{"compound": "B1 ScAs", "method": "revTPSS", "density [g/cm³]": 4.92, "states at Fermi level [per eV per atom]": 0.13}
{"compound": "Zr6S", "space_group": "F222", "method": "r2SCAN", "lowest optical vibration at Γ [cm⁻¹]": 36, "highest vibration at Γ, without the longitudinal shift [cm⁻¹]": 375}
{"compound": "CuAu2NbTeSe3", "space_group": "Cm", "system": "temperature: 600, bands: hse06, carriers: electrons, doping: 19", "method": "strained cells' levels (r²SCAN, without spin-orbit coupling)", "electrons' deformation potential [eV]": 2.1}
{"compound": "MgSc3Ti9N14", "space_group": "R3", "method": "r2SCAN", "least plasma energy over polarisations [eV]": 3.36, "ratio of the second-greatest to the greatest of the three principal plasma energies": 0.98, "share of sunlight that a flat surface absorbs [%]": 57, "transmittance of daylight through a film 10 nm thick [%]": 57, "plasmonic quality −ε1/ε2 at 633 nm": 0.00, "reflectance at 633 nm [%]": 21}
{"compound": "MgAl7", "space_group": "Fm-3m", "system": "spin-orbit: if heavy", "method": "isotropic Eliashberg theory in r²SCAN", "superconducting temperature by isotropic Eliashberg theory in r2SCAN, with any correction for spin-orbit coupling [K]": 0.2}
{"compound": "Sc2Si2O7", "space_group": "C2/m", "system": "temperature: 300", "method": "Boltzmann equation in PET-MAD, on a structure that the potential relaxed and DFT didn't", "mean lattice thermal conductivity at 300 K by the Boltzmann equation in a learned potential [W/(m K)]": 10.41, "lattice thermal conductivity in its best direction at 300 K by the Boltzmann equation in a learned potential [W/(m K)]": 11.23, "lattice thermal conductivity in its worst direction at 300 K by the Boltzmann equation in a learned potential [W/(m K)]": 9.38, "ratio of the best direction's lattice thermal conductivity to the worst's at 300 K by the Boltzmann equation in a learned potential": 1.20, "mean lattice thermal conductivity with one isotope of each element at 300 K by the Boltzmann equation in a learned potential [W/(m K)]": 10.43, "mean width of the phonons, as a share of their frequency, at 300 K by the Boltzmann equation in a learned potential [%]": 1.80, "measured": "thermal conductivity 9.3 W/(m K) (polycrystal, 295 K, steady-state thermoreflectance)"}
{"compound": "CaAlTiN3", "space_group": "P21", "method": "HSE06", "calculated least direct gap [eV]": 4.06, "density [g/cm³]": 3.34, "energy above competing phases [meV/atom]": 37}
{"compound": "PbSe2", "space_group": "Pa-3", "method": "HSE06", "calculated band gap [eV]": 0.92}
{"compound": "LiGaGe2N4", "space_group": "I-42m", "system": "temperature: 300, mass of: Li, mass: 24.0", "method": "Boltzmann equation in r²SCAN+rVV10, with Li's mass set to 24", "share of the lattice thermal conductivity that is tunnelling between modes at 300 K by the Boltzmann equation in r2SCAN, with one element's mass changed [%]": 0.22, "share of the heat-carrying phonons' scattering that is by four-phonon collisions at 300 K by the Boltzmann equation in r2SCAN, with one element's mass changed [%]": 1.9, "free path beyond which half of the heat is carried at 300 K by the Boltzmann equation in r2SCAN, with one element's mass changed [nm]": 243.9, "lattice thermal conductivity along a at 300 K by the Boltzmann equation in r2SCAN, with one element's mass changed [W/(m K)]": 71.66, "lattice thermal conductivity along b at 300 K by the Boltzmann equation in r2SCAN, with one element's mass changed [W/(m K)]": 71.66, "lattice thermal conductivity along c at 300 K by the Boltzmann equation in r2SCAN, with one element's mass changed [W/(m K)]": 71.65}
{"compound": "Zn2Ge3O8", "space_group": "P4332", "method": "r2SCAN", "volume [Å³ per atom]": 10.7, "measured": "volume 10.65 Å³/atom (diffraction)"}
{"compound": "MoO2", "space_group": "P63/mmc", "method": "HSE06", "calculated band gap [eV]": 1.09}
{"compound": "Sc3O4", "space_group": "I4/mmm", "method": "r2SCAN", "magnetic moment [μB per atom]": 0.00}
{"compound": "Ag2FeSnS4", "space_group": "I-4", "method": "r2SCAN", "calculated band gap [eV]": 0.38}
{"compound": "Y6Al2N", "space_group": "Fm-3m", "method": "r2SCAN", "spread of the superconducting gap over the Fermi surface in r2SCAN, with any correction for spin-orbit coupling [%]": 77, "London penetration depth without defects in r2SCAN, with any correction for spin-orbit coupling [nm]": 96, "coherence length without defects in r2SCAN, with any correction for spin-orbit coupling [nm]": 49, "product of λ and the phonons' mean square energy in r2SCAN, with any correction for spin-orbit coupling [meV²]": 409, "logarithmic mean energy of the phonons that couple in r2SCAN, with any correction for spin-orbit coupling [meV]": 17.1}
{"compound": "Ca2MgB2N4", "space_group": "I-42d", "method": "PBEsol", "formation energy [eV per atom]": -1.06}
{"compound": "Lu5TiPt6", "space_group": "Amm2", "method": "r2SCAN", "formation energy [eV per atom]": -1.28}